Q: What does DFT (PBE) give for GeSi2P4 in P21/m?
A: The volume is 23.0 Å³/atom.

Task: estimate the DFT (PBE) result for La3YO6 in P3m1, trigonal (under biaxial strain of +1% in the (0001) plane).
Answer: volume 16.1 Å³/atom

Task: estimate the DFT (PBEsol) result for SnCuPF in P4/mmm.
Answer: elastic constant C33 322.3 GPa, elastic constant C44 19.32 GPa, Poisson's ratio (Hill average) 0.297, longitudinal speed of sound in a polycrystal 4.795 km/s, transverse speed of sound in a polycrystal 2.575 km/s and elastic Debye temperature 333.5 K

Task: estimate the DFT (PBE) result for tetragonal K2SnBr6 (uniaxially strained by +1% along [100]).
Answer: energy relative to the unstrained cell 0.074 meV/atom and uniaxial stress, positive in tension 0.090 GPa

Q: What does PBE0@PBE give for BN in P-6m2, hexagonal?
A: The theoretical band gap is 6.37 eV.
As measured, it has an optical gap of 6.04 eV (deep-UV cryogenic micro-photoluminescence of the exciton).

Task: estimate the PET-OMat-S (machine-learned potential) result for Ta2W3 in Fmmm, orthorhombic (uniaxially strained by -2% along [100]).
Answer: volume 16.8 Å³/atom

Task: estimate the GW (G0W0@PBE) result for K2ClBr in P4/mmm, tetragonal (at a pressure of 1.5 GPa).
Answer: theoretical band gap 7.45 eV

Task: estimate the DFT (PBEsol) result for Pb2TiSnO6 in Pmm2, orthorhombic (under biaxial strain of +0.75% in the (001) plane).
Answer: hole mass (harmonic mean over directions) 0.582 m_e, energy relative to the unstrained cell 0.991 meV/atom and mean in-plane stress, positive in tension 1.800 GPa

Q: What does DFT (PBEsol) give for Cs2SnCl6 in Fm-3m, cubic (at a pressure of 1 GPa)?
A: The lattice constant a is 10.11 Å, the density is 3.834 g/cm³, the mean distance to the nearest neighbour is 2.697 Å and the mean distance from the Cs site to its 12 nearest neighbours is 3.577 Å.
Measurements on Cs2SnCl6 (K2PtCl6 type (J1_1), Fm-3m) at ambient pressure find a = 10.37 Å.

Task: estimate the DFT (PBE) result for GaSc4Al2N7 in I4mm, tetragonal.
Answer: hole mass (harmonic mean over directions) 0.356 m_e

Task: estimate the DFT (PBEsol) result for Hf5Zr2C7 in C2/m (-2% biaxial strain in the (100) plane).
Answer: lattice constant a 10.97 Å, lattice constant b 3.204 Å, lattice constant c 9.613 Å, density 11.45 g/cm³, mean distance to the nearest neighbour 2.270 Å and shortest distance from Zr to its first shell of neighbours 2.285 Å

Q: What does DFT-LDA give for β-SnSe in Cmcm (-1% biaxial strain in the (010) plane)?
A: The lowest optical phonon at the zone centre (negative if imaginary) is 22.16 cm⁻¹.

Q: What does DFT (PBEsol) give for a freestanding sheet of W2MoS3Se3 (uniaxial strain of +2.4% in the sheet plane, transverse to the shortest primitive vector) (remark: doubtful)?
A: The electron affinity is 3.76 eV.

Task: estimate the GW (G0W0@LDA) result for AlSb in F-43m (+3% biaxial strain in the (001) plane).
Answer: theoretical smallest direct gap 1.726 eV
Measurements on unstrained AlSb (zincblende, F-43m) find a smallest direct gap of 2.22 eV (298 K, electroreflectance).

Task: estimate the r2SCAN meta-GGA result for RuCu2Al in Fm-3m.
Answer: volume 12.7 Å³/atom

Q: What does DFT (PBEsol) give for Pb4HgSe5 in I4/mmm (remark: doubtful)?
A: The density of states within about 0.2 eV of the Fermi level is 0.078 states/eV per atom.

Task: estimate the DFT (PBE) result for Ag5CuSn2 in Pmm2, orthorhombic (strained +6.75% in shear between [010] and [100]).
Answer: density of states within about 0.2 eV of the Fermi level 0.291 states/eV per atom, energy relative to the unstrained cell 7.221 meV/atom and shear stress 1.758 GPa

Q: What does DFT (PBE) give for CdAu3 in Pm-3m (remark: doubtful)?
A: The density of states within about 0.2 eV of the Fermi level is 0.318 states/eV per atom and the mean Fermi velocity is 11.29 10⁵ m/s.

Task: estimate the DFT (PBEsol) result for W3MoO12 in P4, tetragonal ((100) plane strained biaxially by -3%, remaining dimensions unchanged).
Answer: energy relative to the unstrained cell 16.38 meV/atom and mean in-plane stress, positive in tension -7.395 GPa

Task: estimate the SevenNet-l3i5 (machine-learned potential) result for Mg3CdF8 in P2/m.
Answer: volume 12.5 Å³/atom

Task: estimate the PET-OMat-S (machine-learned potential) result for cubic CsPbCl3 in Pm-3m, cubic (under biaxial strain of +1.6% in the (111) plane).
Answer: energy relative to the unstrained cell 1.387 meV/atom and mean in-plane stress, positive in tension 0.370 GPa

Task: estimate the DFT (PBEsol) result for PbPtCo2O4 in P2/m, monoclinic.
Answer: volume 11.3 Å³/atom

Q: What does rev-vdW-DF2 give for K2AgF4 in C2/m, monoclinic (remark: doubtful: it includes the strain energy of another functional's geometry)?
A: The energy relative to the Cmmm structure is -77.35 meV/atom.

Task: estimate the DFT (PBEsol) result for Co in Fm-3m.
Answer: density of states within about 0.2 eV of the Fermi level 1.142 states/eV per atom, mean Fermi velocity 3.742 10⁵ m/s, spin polarisation near the Fermi level -73.81 %, shear modulus (Hill average) 113.9 GPa, Young's modulus (Hill average) 294.5 GPa and elastic constant C11 326.5 GPa
In experiments on it, the Young's modulus is 199.7 GPa (β (fcc), 298 K) and the C11 is 225 GPa (298 K). In experiments on Co (P63/mmc), the shear modulus is 80 GPa (298 K).